Fe₂YSiC (Cmcm) / PBE / lattice constant a 3.748 Å / cell parameter along the b axis 10.40 Å / unit-cell edge length c 6.764 Å
ordered In₀.₅Ga₀.₅P₀.₂₅As₀.₅Sb₀.₂₅ (Pmm2), +1.6% uniaxial strain along [001] / PBEsol / lattice constant a 4.165 Å / cell parameter along the b axis 8.347 Å / unit-cell edge length c 6.034 Å / density ρ 5.317 g/cm^3 / mean nearest-neighbour distance 2.507 Å / minimum first-shell coordination distance d_min of As 2.492 Å
Cd3ZnSe4 (Cm), +1% biaxial strain in the (010) plane / PBEsol / lattice constant a 15.80 Å / cell parameter along the b axis 4.171 Å / unit-cell edge length c 7.393 Å / density ρ 5.533 g/cm^3 / mean nearest-neighbour distance 2.550 Å / minimum first-shell coordination distance d_min of Cd 2.611 Å
Sr₂BN₂Br (R3̄m) / PBEsol / lattice constant a 4.085 Å / unit-cell edge length c 26.44 Å / density ρ 3.832 g/cm^3 / mean nearest-neighbour distance 2.048 Å; vs experimental value: a = 4.117 Å (powder X-ray diffraction); Sr2BN2Br (trigonal): density 3.77 g/cm³ (X-ray density)
InGaAlN3 (P3m1) / PBE / lattice constant a 3.297 Å / unit-cell edge length c 16.23 Å / density ρ 5.511 g/cm^3 / mean nearest-neighbour distance 1.965 Å / minimum first-shell coordination distance d_min of In 2.096 Å / largest In–ligand distance in the first coordination shell 2.203 Å
ordered In₀.₅Ga₀.₅P₀.₇₅As₀.₂₅ (Pmm2), -2% uniaxial strain along [100] / PBEsol / lattice constant a 3.939 Å / cell parameter along the b axis 8.072 Å / unit-cell edge length c 5.796 Å / density ρ 4.838 g/cm^3 / mean nearest-neighbour distance 2.421 Å / minimum first-shell coordination distance d_min of Ga 2.372 Å
NiCoSi₄ (R3̄m) / LDA / lattice constant a 3.750 Å / unit-cell edge length c 18.41 Å / density ρ 5.110 g/cm^3 / mean nearest-neighbour distance 2.279 Å
ordered Cu₃Ta₀.₅Nb₀.₅Te₄ (P4̄2m) / PBEsol / lattice constant a 5.859 Å / unit-cell edge length c 11.72 Å / density ρ 6.920 g/cm^3 / mean nearest-neighbour distance 2.584 Å
Zn₂SbBr (R3̄m) / r2SCAN / lattice constant a 4.066 Å / unit-cell edge length c 19.80 Å / density ρ 5.841 g/cm^3 / mean nearest-neighbour distance 2.801 Å
ScInO₃ (P6₃/mmc) / PBEsol / lattice constant a 3.425 Å / unit-cell edge length c 12.51 Å / density ρ 5.429 g/cm^3 / mean nearest-neighbour distance 2.079 Å / minimum first-shell coordination distance d_min of In 2.226 Å / largest In–ligand distance in the first coordination shell 2.226 Å
Sn2GeTe4Se2, sheet / r2SCAN / lattice constant a 3.860 Å / cell parameter along the b axis 20.86 Å / mean nearest-neighbour distance 2.766 Å / vertical distance between the top and bottom atoms 3.588 Å
MnCaF₄ (I4/mcm), -1.2% biaxial strain in the (001) plane / PBE / lattice constant a 5.394 Å / unit-cell edge length c 10.87 Å / density ρ 3.591 g/cm^3 / mean nearest-neighbour distance 2.135 Å / minimum first-shell coordination distance d_min of Mn 2.089 Å / largest Mn–ligand distance in the first coordination shell 2.089 Å
wurtzite Si₀.₅Ge₀.₅, -1.2% uniaxial strain along [0001] / PBE / lattice constant a 3.959 Å / unit-cell edge length c 6.448 Å / density ρ 3.822 g/cm^3 / mean nearest-neighbour distance 2.422 Å / minimum first-shell coordination distance d_min of Si 2.422 Å / largest Si–ligand distance in the first coordination shell 2.424 Å
PbAl₂BaO₆ (R32), at 12 GPa / PBE / lattice constant a 5.347 Å / unit-cell edge length c 13.20 Å / density ρ 7.538 g/cm^3 / mean nearest-neighbour distance 2.003 Å / minimum first-shell coordination distance d_min of Pb 2.213 Å / largest Pb–ligand distance in the first coordination shell 2.213 Å
Ta₃MnLi₂O₈ (R3m) / PBEsol / lattice constant a 5.945 Å / unit-cell edge length c 15.51 Å / density ρ 7.761 g/cm^3 / mean nearest-neighbour distance 1.997 Å / minimum first-shell coordination distance d_min of Ta 2.024 Å / largest Ta–ligand distance in the first coordination shell 2.131 Å
Sn₂Cu₂Gd (P4/nmm) / PBE+U / lattice constant a 4.423 Å / unit-cell edge length c 10.74 Å
ordered Ge₀.₅Sn₀.₅Se₀.₅Te₀.₅ (P6̄m2) / r²SCAN+rVV10 / lattice constant a 3.887 Å / unit-cell edge length c 20.99 Å / density ρ 4.812 g/cm^3 / mean nearest-neighbour distance 2.726 Å
TiZrHfTe₆ (P3m1), -0.75% biaxial strain in the (0001) plane / PBE+D3(BJ) / lattice constant a 3.787 Å / unit-cell edge length c 19.54 Å / density ρ 7.413 g/cm^3 / mean nearest-neighbour distance 2.832 Å / minimum first-shell coordination distance d_min of Hf 2.855 Å / largest Hf–ligand distance in the first coordination shell 2.856 Å
ordered GaSe₀.₇₅S₀.₂₅ (P3m1), +1% biaxial strain in the (0001) plane / PBE+D3(BJ) / lattice constant a 3.775 Å / unit-cell edge length c 15.63 Å / density ρ 4.717 g/cm^3 / mean nearest-neighbour distance 2.451 Å / minimum first-shell coordination distance d_min of S 2.405 Å / largest S–ligand distance in the first coordination shell 2.405 Å
Na₂Sb₄O₁₁ (R3̄c) / r2SCAN / lattice constant a 6.235 Å / unit-cell edge length c 35.65 Å / density ρ 5.884 g/cm^3 / mean nearest-neighbour distance 2.034 Å / minimum first-shell coordination distance d_min of Sb 1.960 Å / largest Sb–ligand distance in the first coordination shell 2.034 Å
NiCo₄Si₁₀ (C2/m), -1.2% uniaxial strain along [010] / PBE / lattice constant a 12.61 Å / cell parameter along the b axis 3.751 Å / unit-cell edge length c 9.331 Å / density ρ 4.962 g/cm^3 / mean nearest-neighbour distance 2.309 Å / minimum first-shell coordination distance d_min of Ni 2.333 Å
WCr2B3 (Amm2) / PBEsol / lattice constant a 8.876 Å / cell parameter along the b axis 3.010 Å / unit-cell edge length c 8.030 Å / density ρ 9.915 g/cm^3 / mean nearest-neighbour distance 1.988 Å
Al₂Co₂Ti₃ (C2/m), -0.75% biaxial strain in the (001) plane / PBEsol / lattice constant a 10.31 Å / cell parameter along the b axis 2.872 Å / unit-cell edge length c 6.631 Å / density ρ 5.477 g/cm^3 / mean nearest-neighbour distance 2.496 Å / minimum first-shell coordination distance d_min of Al 2.458 Å
pyrite-type iridium ditelluride, +1.5% uniaxial strain along [111] / PBE / lattice constant a 6.554 Å / density ρ 10.56 g/cm^3 / mean nearest-neighbour distance 2.695 Å / minimum first-shell coordination distance d_min of Ir 2.688 Å / largest Ir–ligand distance in the first coordination shell 2.719 Å / avg. transverse strain ε_T -0.460 %; vs experimental value: unstrained IrTe2 (P-3m1): density 10.3 g/cm³ (X-ray density); unstrained IrTe2 (Pa-3): a = 6.432 Å (powder)